According to rev-vdW-DF2, rhombohedral MnBi2S4 [R-3m] has a formation energy per atom of -0.48 eV/atom.
At the PBEsol0 level, trigonal Ga3Al3As3Sb2P [P31m] shows a calculated energy gap of 2.28 eV.
At the r2SCAN level, a neutral zirconium-site vacancy in cubic Ba2ZrTiO6 [Fm-3m] (cell size N_atoms = 40) (remark: doubtful: the moment doesn't fit the electron count, so bands are partly filled on this k-mesh) shows a calculated max. energy gap near E_F of 2.366 eV and a calculated electronic gap between occupied and empty levels of 0.000 eV. When undoped Ba2ZrTiO6 (alloy, Pm-3m) is measured, the band gap is 3.3 eV (diffuse reflectance).
According to PBEsol, rhombohedral Li3SbSe3 [R-3] has a hole effective mass (harmonic mean over directions) of 1.130 m₀.
According to SevenNet-0 (machine-learned potential), Sb substituting for Sn (site 2 of 2) in Sn3GeO8 [Immm] (1 in 6) has a substitution energy of 1.17 eV.
According to PBE, the (10-10) surface of wurtzite InN [P63mc] (6.2 Å film) has an E_vac − E_VBM of 5.19 eV.
At the HSE06 level, trigonal Ba2MnCoO6 [P-3m1] (remark: doubtful: the run may have ended in a false, metastable or unconverged electronic or spin state) shows a highest spin moment of any atom of 2.909 μ_B.
According to HSE06@PBE, a slab cut parallel to the (010) plane of disilicon dinitride oxide (~8 Å thick) has a calculated E_g (direct) of 4.601 eV.
According to WC, a (11-20) slab of trigonal cadmium germanium nitride [P3m1] (9.8 Å thick film) (remark: doubtful: it includes the strain energy of another functional's geometry) has a surface energy of 0.70 J/m^2.
According to PBE, a neutral Cu interstitial in diamond-cubic Ge [Fd-3m] (32-atom cell, from the pure elements) (remark: doubtful: it includes the strain energy of another functional's geometry) has an E_f of 1.91 eV.
According to PET-MAD-S 1.6 (machine-learned potential), a (11-20) slab of trigonal Cd2HgSeTe2 [P3m1] (9.0 Å thick film) has a surface energy of 0.24 J/m^2.
At the PBEsol level, substitutional arsenic on the phosphorus site in cristobalite-type boron orthophosphate [I-4] (1 out of 5) shows a substitution energy of 3.88 eV.